Computed values

DFT (PBEsol) predicts that C2HfTi [P4/mmm, No. 123] has a bulk modulus K of 255 GPa.
PET-OMAD-S (machine-learned potential) predicts that layered LiO2Rh [R-3m, No. 166] has a bulk modulus K of 121 GPa.
DFT (PBEsol) predicts that Na4MgZn3As4 [I-42m] has a bulk modulus K of 41 GPa.
DFT (PBEsol) gives AlBaHSi [Cm, No. 8] a bulk modulus K of 53 GPa.
DFT (PBEsol) gives AgCl4Rb3 [Pm-3m, No. 221] a bulk modulus K of 21 GPa.
DFT (LDA) gives BeHgS2 [R3m, No. 160] a bulk modulus K of 76 GPa.
DFT (PBEsol) predicts that MoW2 [I4/mmm] (on the lattice of NbW2) has a bulk modulus K of 263 GPa.
PET-OMat-S (machine-learned potential) gives AlCuHf2 [P4/mmm, No. 123] a bulk modulus K of 116 GPa.
DFT (PBEsol) gives C2SiTi [P3m1, No. 156] a bulk modulus K of 180 GPa.
DFT (PBEsol) gives CdHg3S4 [P-43m] a bulk modulus K of 61 GPa.
PET-OMAD-S (machine-learned potential) gives C14 SrMg2 [P63/mmc] a bulk modulus K of 24 GPa.
As measured, SrSe (Fm-3m) has a bulk modulus of 45.2 GPa (powder). DFT (PBEsol) predicts that rock-salt strontium selenide [Fm-3m, No. 225] has a bulk modulus K of 45 GPa.
PET-OMat-S (machine-learned potential) predicts that WCu2Pt [P4/mmm] has a bulk modulus K of 198 GPa.
DFT (PBEsol) predicts that AlBP2 [P-4m2, No. 115] has a bulk modulus K of 116 GPa.
PET-MAD-S 1.6 (machine-learned potential) predicts that RuSc [Pm-3m, No. 221] (fixed TiRu cell) has a bulk modulus K of 217 GPa.
DFT (PBEsol) gives MgZnSe2 [P3m1] a bulk modulus K of 55 GPa.
DFT (PBEsol) gives B2 AgLi a bulk modulus K of 50 GPa.
PET-OMAD-S (machine-learned potential) gives KScO2 [R-3m] a bulk modulus K of 102 GPa.
PET-OMAD-S (machine-learned potential) gives Co2Si2Zr [I4/mmm, No. 139] a bulk modulus K of 182 GPa.
DFT (PBEsol) gives LiRbS [P4/nmm, No. 129] a bulk modulus K of 27 GPa.
When SnSe (alpha-SnSe, GeS type, orthorhombic Pnma) is measured, the bulk modulus is 31.1 GPa (synchrotron powder XRD in DAC). DFT (LDA) predicts that rock-salt tin selenide has a bulk modulus K of 60 GPa.
As measured, CsI (Pm-3m) has a bulk modulus of 12.9 GPa (CsCl structure, 298 K, from single-crystal elastic constants). DFT (PBE) predicts that CsCl-type CsI [Pm-3m] has a bulk modulus K of 15 GPa.
PET-OMAD-S (machine-learned potential) predicts that Ag2InSc [Fm-3m, No. 225] has a bulk modulus K of 92 GPa.
As measured, unstrained ZnS (cubic, F-43m) has a bulk modulus of 77.1 GPa. DFT (PBEsol) gives zinc-blende ZnS (-2% biaxial strain parallel to (001)) a bulk modulus K of 86 GPa.
DFT (PBEsol) predicts that Al3NP2 [P3m1, No. 156] has a bulk modulus K of 102 GPa.
PET-OMAD-S (machine-learned potential) predicts that NaPb3 [Pm-3m] has a bulk modulus K of 34 GPa.
DFT (PBEsol) predicts that AsNb2Si [P6_3/mmc, No. 194] has a bulk modulus K of 164 GPa.
Experiment gives KZnF3 (Pm-3m) a bulk modulus of 80 GPa (adiabatic). DFT (PBEsol) predicts that perovskite potassium zinc fluoride has a bulk modulus K of 81 GPa.
DFT (PBEsol) predicts that CHfN2Ti2 [P3m1, No. 156] has a bulk modulus K of 276 GPa.
Experimentally, NaH (Fm-3m) has a bulk modulus of 19.4 GPa (powder, high-pressure X-ray diffraction). DFT (PBEsol) gives B1 sodium hydride (under 6 GPa pressure) a bulk modulus K of 45 GPa.
PET-OMAD-S (machine-learned potential) predicts that AsIn2P [I-42d, No. 122] has a bulk modulus K of 59 GPa.
PET-MAD-S 1.6 (machine-learned potential) gives Ta2MoN3 [P-6m2] a bulk modulus K of 269 GPa.